First-principles data

Within GLLB-SC, a 2D form of Bi2S3 (bismuth sulfide) (+2% in-plane biaxial strain) is found to have a computed band gap of 2.01 eV.
Tl2CO3 (thallium carbonate) (C2/m, #12) (+1.5% equibiaxial strain in (010)) was studied in r2SCAN, where its computed band gap equals 2.87 eV.
Within PBE0@PBE, Sn2Ge3SiN8 (Pm, #6) (+1% equibiaxial strain in (001)) is found to have a computed band gap of 3.10 eV.
TiZrO4 (P-4m2, #115) was studied in HSE03, where its computed band gap equals 3.54 eV. As measured, TiZrO4 (alloy, Pbcn) has a band gap of 3.65 eV (diffuse reflectance at room temperature).
Ge8Se3Te5 (Cm) (+3% biaxial strain in the (001) plane) was studied in HSE06@PBE, where its computed band gap equals 0.36 eV.
Within HSE06, Al2AsP (P-4m2) (-1.5% uniaxial strain along [110]) is found to have a computed band gap of 1.98 eV.
Within PBEsol, AgBi2S3Br (P21/m) (+2.4% uniaxial strain along [100], other dimensions held) is found to have a computed band gap of 0.60 eV.
Within GW (G₀W₀@PBE), PbCaHf2O6 (P4/mmm, #123) (at 3 gigapascals) is found to have a computed band gap of 3.87 eV.
Within PBE+U, Ca2LaFeO6 (R-3, #148) is found to have a computed band gap of 0.77 eV.
Within revPBE, HfZrO4 (HZO) (P-4m2, #115) (at 12 gigapascals) is found to have a computed band gap of 4.19 eV.
Ru4Ge3C (R3, #146) (uniaxially strained by +1.5% along [0001], zero transverse strain) was studied in HSE06@PBE (remark: doubtful: the step to a band edge, which was taken from another method's bands, may not hold here), where its computed band gap equals 0.42 eV.
Within PW91, 6H-silicon carbide (P6_3mc, #186) is found to have a computed band gap of 2.06 eV. Experiment gives SiC (P63mc) a band gap of 2.86 eV (6H, 298 K, indirect).
SnTi2HfO6 (P4/mmm) (at 6 GPa) was studied in optB88-vdW+U, where its computed band gap equals 0.00 eV.
Sn6PAs3 (R-3m, #166) was studied in LDA, where its computed band gap equals 0.00 eV.
HfSiO4 (hafnium silicate) (Cmmm, #65) was studied in HSE06@PBE, where its computed band gap equals 3.71 eV. In experiments on HfSiO4 (amorphous), the band gap is 6.0 eV.
Within PBE0@PBE, tetragonal zirconia (-0.8% equibiaxial strain in (001)) is found to have a computed band gap of 6.83 eV. In experiments on unstrained ZrO2 (tetragonal, P42/nmc), the band gap is 5.8 eV.
Within GW (G₀W₀@PBE), PtS (platinum(II) sulfide) (P4_2/mmc, #131) (+2% equibiaxial strain in (001)) is found to have a computed band gap of 1.25 eV. Experiment gives unstrained PtS (P42/mmc) a band gap of 0.64 eV (thermal gap).
Co4NiSi10 (Immm, #71) (at 8 gigapascals) was studied in rSCAN, where its computed band gap equals 0.00 eV.
Within HSE06+D3(BJ), CdAs2O6 (cadmium metaarsenate) (P-31m, #162) (+3% equibiaxial strain in (0001)) is found to have a computed band gap of 3.29 eV.
ZnPdO2 (Pmna, #53) was studied in HSE06@PBE, where its computed band gap equals 2.68 eV.
PbGe4 (I-4m2, #119) was studied in LDA, where its computed band gap equals 0.00 eV.
Within HSE06@PBE, CuAu-ordered AlInAs2 (P-4m2) (+1.2% biaxial strain in the (001) plane) is found to have a computed band gap of 1.35 eV.
Within PBEsol, SrCaHf2O6 (Pmm2, #25) is found to have a computed band gap of 3.84 eV.
Within LDA, PdIn (Pm-3m, #221) (uniaxial strain ∥ [110]: -2%) is found to have a computed band gap of 0.00 eV. As measured, unstrained PdIn (B2, Pm-3m) has a band gap of 0 eV (a metal, no gap).